tetragonal PbTiO$_3$
functional: WC
theoretical smallest direct gap: 2.223 eV

ordered Sr$_{0.5}$Ca$_{0.5}$PbO$_3$ (P4/mmm)
functional: PBEsol
lattice constant a: 4.215 Å
lattice constant c: 8.427 Å
density: 7.079 g/cm³
mean distance to the nearest neighbour: 2.276 Å

Ge$_2$BiSbTe$_5$ (P1), P1 atomic arrangement with 67% mixed pairs
functional: PET-MAD-S 1.6 (machine-learned potential)
bulk modulus: 25 GPa

YSc2InN4 (R3m), -2.4% biaxial strain in the (0001) plane
functional: LDA
hole mass (harmonic mean over directions): 0.401 m_e

Co (Im-3m)
functional: r2SCAN
volume: 11.0 Å³/atom
observed: Co (Fm-3m): volume = 11.13 Å³/atom (291 K, diffraction)

Sb$_3$As (R$\bar{3}$m), (0001) biaxial strain, ε = +3%
functional: PET-OMAD-S (machine-learned potential)
energy relative to the unstrained cell: 12.74 meV/atom
mean in-plane stress, positive in tension: 2.330 GPa

Zn$_3$As$_2$ (Ia$\bar{3}$), (001) biaxial strain, ε = -2%
functional: PBE
density: 5.521 g/cm³
mean distance to the nearest neighbour: 2.475 Å
shortest distance from As to its first shell of neighbours: 2.462 Å
longest distance from As to its first shell of neighbours: 2.564 Å
strain normal to the (001) plane: 2.166 %
observed: unstrained Zn3As2 (phase not stated): density = 5.528 g/cm³ (298 K)

KRbCu$_2$O$_3$ (R$\bar{3}$m)
functional: PBE
bulk modulus: 21 GPa

K$_2$ZnZrS$_4$ (F$\bar{4}$3m)
functional: PBE
electron effective mass: 0.50 m_e

TiSiO$_4$ (Cmmm), (010) biaxial strain, ε = +1.6%
functional: rigid-ion Morse (force field)
remark: without LO-TO splitting
highest zone-center phonon: 930 cm-1

K$_2$CuMnF$_6$ (P4mm)
functional: r2SCAN
largest spin moment on one atom: 4.500 μB

Zn4VN4 (P-43m)
functional: WC
density of states within about 0.2 eV of the Fermi level: 0.370 states/eV per atom
spin polarisation near the Fermi level: 69.99 %
largest spin moment on one atom: 0.823 μB

ordered W$_{0.5}$Mo$_{0.5}$Se$_2$ (P$\bar{6}$m2)
functional: HSE06@PBE
theoretical smallest direct gap: 1.819 eV
observed: W0.5Mo0.5Se2 (alloy, P63/mmc): smallest direct gap = 1.6 eV (80 K, reflectance)

TaMo$_3$C$_4$ (Pm$\bar{3}$m), fixed TaV$_3$C$_4$ cell
functional: PBEsol
shear modulus (Hill average): 249.1 GPa
Young's modulus (Hill average): 645.0 GPa
elastic constant C11: 1118 GPa
elastic constant C12: 227.0 GPa
elastic constant C44: 165.3 GPa

AlIn$_4$GaTe$_6$, nanosheet
functional: PBE
mean distance to the nearest neighbour: 2.716 Å
height between the outermost atoms: 5.387 Å
lattice constant a: 7.455 Å
mean distance from the Te site to its 3 nearest neighbours: 2.826 Å

ordered NbW$_{0.5}$Mo$_{0.5}$Se$_4$ (Imm2), (010) biaxial strain, ε = -4.5%
functional: PBE+D3(BJ)
longest distance from Nb to its first shell of neighbours: 2.560 Å
strain normal to the (010) plane: 1.905 %